Fe3PtP8 in P2/m, no. 10 by r2SCAN -> volume per atom 13.5 Å³/atom
C12H18N4O6U in P-1, no. 2 by r²SCAN+rVV10 -> volume per atom 9.4 Å³/atom; vs lab value: volume 9.92 Å³/atom (173 K, diffraction)
ZrRhIn2 in I4/mmm by r2SCAN -> volume per atom 19.6 Å³/atom
Rb2CuAuF6 in I4/mmm, no. 139 by r2SCAN -> volume per atom 16.1 Å³/atom